{"compound": "hcp magnesium metal", "space_group": "P63/mmc", "method": "LAK", "lowest zone-center optical phonon frequency (negative if imaginary) [1/cm]": 140.3}
{"compound": "HfZrSi2O8", "space_group": "I-4m2", "system": "(001) plane strained biaxially by -0.8%", "method": "PBE0@PBE", "theoretical energy band gap [eV]": 7.62}
{"compound": "YBi2FeO6", "space_group": "R3", "method": "PBE0", "highest spin moment of any atom [Bohr magnetons]": 4.204}
{"compound": "β-Si3N4", "space_group": "P63/m", "system": "-1% uniaxial strain along [0001]", "method": "SevenNet-0 (machine-learned potential)", "volume [Å³ per atom]": 10.6, "lab value": "unstrained Si3N4 (P63/m): volume 10.39 Å³/atom (150 K, diffraction)"}
{"compound": "ZrNbCl6", "space_group": "Fm-3m", "method": "SevenNet-0 (machine-learned potential)", "K_0 [GPa]": 34}
{"compound": "NbGeO4", "space_group": "I-4m2", "method": "LDA", "volume [Å³ per atom]": 12.1}
{"compound": "Sn2ZrS5Se", "space_group": "P3m1", "system": "in the unit cell of Sn2PtS5Se", "method": "LDA", "hole eff. mass (directional harmonic avg.) [m₀]": 0.572}
{"compound": "HfTiN2", "space_group": "Pmmn", "method": "PBE", "mass density [g/cm3]": 9.877, "mean distance to the closest neighbouring atom [Å]": 2.186, "a-axis length [Å]": 3.062, "lattice parameter b [Å]": 5.304, "lattice parameter c [Å]": 5.267, "average nearest-neighbor distance at the 6-coordinate Ti site [Å]": 2.180}
{"compound": "wurtzite MgO", "space_group": "P63mc", "method": "PBEsol", "lowest zone-center optical phonon frequency (negative if imaginary) [1/cm]": 192.2, "one-third of the trace of the high-frequency dielectric tensor": 3.010, "static refractive index n(0) averaged over directions": 1.735, "Δn (n_e − n_o)": 0.032, "lab value": "MgO (Fm-3m): electronic permittivity 2.95 (square of refractive index), refractive index 1.7 (approximate)"}
{"compound": "Hf2GeSiTe2", "space_group": "P-4m2", "method": "r2SCAN", "remark": "doubtful: it relaxed to a cell whose proportions differ from the given one's by over 8%", "formation energy per atom [eV per atom]": -0.77}
{"compound": "SnCdSSe", "space_group": "Pm", "method": "rev-vdW-DF2", "average nearest-neighbor distance at the 3-coordinate Cd site [Å]": 2.744}
{"compound": "HfTiO4", "space_group": "I41md", "system": "+2.25% biaxial strain in the (001) plane, other dimensions held", "method": "PBE", "remark": "doubtful: the result may have an error that comes from the set-up or the analysis", "electron effective mass [m₀]": 2.47}
{"compound": "VReTe4", "space_group": "P-6m2", "system": "at a pressure of 0.5 GPa", "method": "optB86b-vdW", "total magnetic moment per atom [μB/atom]": 0.14}
{"compound": "MgZn3S2Se2", "space_group": "P3m1", "system": "at a pressure of 2 GPa", "method": "WC", "hole eff. mass (directional harmonic avg.) [m₀]": 0.335}
{"compound": "VFeCl6", "system": "2D sheet", "method": "PBEsol", "total magnetic moment per atom [μB/atom]": 0.38}
{"compound": "SnSi5C6", "space_group": "P31m", "method": "PBE", "a-axis length [Å]": 5.493, "lattice parameter c [Å]": 5.200, "mass density [g/cm3]": 4.048, "mean distance to the closest neighbouring atom [Å]": 1.915}